When orthorhombic Ba4ZnGaN4 in Cmmm is calculated with optB86b-vdW, the volume per atom is 22.0 Å3/atom.
We ran r2SCAN+rVV10 on cubic Cd4Te3Se in P-43m and found that its volume per atom is 33.0 Å3/atom.
When hexagonal SrBeGe in P63/mmc is calculated with PBEsol, the volume per atom is 21.4 Å3/atom.
When orthorhombic RbBiO2 in Pbcm is calculated with r2SCAN+rVV10, the volume per atom is 21.8 Å3/atom.
When monoclinic TiNb3Te3I5 in Cm is calculated with r2SCAN+rVV10, the volume per atom is 29.2 Å3/atom.
We ran r2SCAN on orthorhombic Sc2Zr in Cmcm and found that its volume per atom is 24.2 Å3/atom.
When orthorhombic PtSnSe3 in Pnma is calculated with r2SCAN+rVV10, the volume per atom is 23.4 Å3/atom.
When tetragonal Pb2PoTe in I41/amd is calculated with r2SCAN+rVV10, the volume per atom is 35.2 Å3/atom.
Experimentally, Y2C (R-3m) has a volume of 22.71 Å³/atom (diffraction). When anti-CdCl2-type Y2C is calculated with r2SCAN+D4, the volume per atom is 23.0 Å3/atom.
We ran PBE0 on rhombohedral SrAcGaTiO6 in R3 (ISPIN = 1) and found that its volume per atom is 12.0 Å3/atom.
When rhombohedral Cu2GaAlO4 in R-3m is calculated with r2SCAN, the volume per atom is 10.4 Å3/atom.
We ran rev-vdW-DF2 on triclinic (P2Cl2)(AsCl3)4 in P-1 and found that its volume per atom is 30.6 Å3/atom.